HfFeNi4 (R3m)
functional: HSE06
calculated energy band gap: 0.00 eV

Sr4CaO5 (I4/m)
functional: SCAN+rVV10
calculated energy band gap: 3.77 eV

ZrTi₄Ir (C2/m), (100)-oriented surface, 4.0 Å film
functional: HSE03
calculated energy band gap: 0.00 eV

α-rubidium azide
functional: v2-sregTM
calculated energy band gap: 4.29 eV

La₃Cu (P4/mmm), (110)-oriented surface, 12.8 Å film
functional: HSE06
calculated energy band gap: 0.00 eV

HfTaC₂ (P4/nmm), (100)-oriented surface, 6.4 Å film
functional: HSE12s
calculated energy band gap: 0.00 eV

SrCo₂Ga₂ (P4/nmm), (100)-oriented surface, 6.2 Å film
functional: PBEsol
calculated energy band gap: 0.00 eV

KNOF₂ (Pnma), (100)-oriented surface, 6.9 Å film
functional: PBEsol
calculated energy band gap: 3.35 eV

Ti₂NbIn (Fm3̄m), (110)-oriented surface, 6.9 Å film
functional: r2SCAN+rVV10
calculated energy band gap: 0.00 eV

Cs₂MgBr₃Cl (Immm)
functional: HSE06
calculated energy band gap: 5.18 eV

Fe₇Co (P4/mmm)
functional: PBEsol+SOC
calculated energy band gap: 0.00 eV

monoclinic zirconium oxide, (001)-oriented surface, 10.4 Å film
functional: PBEsol
calculated energy band gap: 3.53 eV
measured: bulk ZrO2 (P21/c): band gap = 5.5 eV